Simulation summary

| compound | symmetry | system | theory | remark | result | experiment |
|---|---|---|---|---|---|---|
| SeTe2 | C2 | - | rVV10 | - | highest zone-centre vibration of the computed cell 163.2 cm⁻¹; energy of mixing from Te and Se in the P3121 structure -19.84 meV/atom | - |
| zinc-blende GeSi | - | (110) face, hydrogen-terminated film, 6.0 Å thick | DFT (PBE) | - | ionization potential 4.8 eV | - |
| Cd2S3SeTe2Zn4 | Cm | - | Stillinger-Weber (force field) | - | transverse speed of sound in a polycrystal 2.491 km/s; elastic Debye temperature 284.9 K | - |
| PtS2Se2Sn | C2/m | 2D slab, 2 ML | r2SCAN+rVV10 | - | ionization potential 5.7 eV | - |
| STeZn2 | R3m | (11-20) face, film thickness 8.1 Å | HSE06@PBE | - | ionization potential 6.0 eV | - |
| trivanadium silicide (V3Si) | P42/mmc | tantalum substituting for vanadium (next to 4 Si and 10 V), 8.33% Ta doping, +1.5% biaxial strain in the (001) plane | DFT (PBEsol) | - | lattice constant a 4.721 Å; lattice constant c 4.661 Å; mean distance from the doped site to its 14 nearest neighbours 2.755 Å; change in volume per atom 1.843 % | - |
| tungsten mononitride (WN) | - | film with its surfaces parallel to the (10-10) planes, ca. 8 Å thick, outermost tungsten exchanged for indium | DFT (PBE) | - | density of states within about 0.2 eV of the Fermi level 0.422 states/eV per atom | - |
| IrO4Ti | Cmmm | neutral oxygen vacancy defect (next to 2 Ir and 1 Ti), 24-atom supercell, elemental reference states | MACE-MPA-0 (machine-learned potential) | - | formation energy 3.4 eV | - |
| silver chromium diselenide (AgCrSe2) | R3m | copper substituting for silver, 1 of 7 replaced | DFT (r2SCAN) | - | substitution energy 0.2 eV | - |
| Sn3Si3Ge10 | Imm2 | - | DFT (PBE) | - | density 4.772 g/cm³; mean distance to the nearest neighbour 2.475 Å; lattice constant a 8.308 Å; lattice constant b 8.312 Å; lattice constant c 11.76 Å; mean distance from Sn to its 4 nearest neighbours 2.633 Å | - |
| alpha′-CoFe | - | - | DFT (PBEsol) | - | density of states within about 0.2 eV of the Fermi level 0.760 states/eV per atom; mean Fermi velocity 3.703 10⁵ m/s; spin polarisation near the Fermi level -59.31 %; largest spin moment on one atom 2.714 μB | ordered moment = 2.9 μB (for Fe) |
| CSi7 | Pm | - | rSCAN | doubtful: it includes the strain energy of another functional's geometry | formation energy 0.2 eV per atom | - |
| AlN2Sc | P3m1 | neutral scandium antisite on the aluminum site, supercell of 36 atoms | WC | - | calculated widest gap near the Fermi level 3.241 eV; calculated gap between filled and empty levels 3.241 eV | - |
| BiSb3Te6 | Pm | - | DFT (r2SCAN) | doubtful: the gap is so narrow that the bands may be inverted | hole mass (harmonic mean over directions) 0.053 m_e | - |
| Al2Cu | Immm | (110) face, film thickness 11.3 Å | DFT (PBE) | - | mean distance to the nearest neighbour 2.670 Å; distance between the film's outermost nuclei 9.104 Å; shortest distance between two atoms 2.633 Å | - |
| orthorhombic Sb2Se3 | Pnma | - | SevenNet-0+D3(BJ) (machine-learned potential) | - | volume 26 Å³ per atom | volume = 27.09 Å³/atom (diffraction) |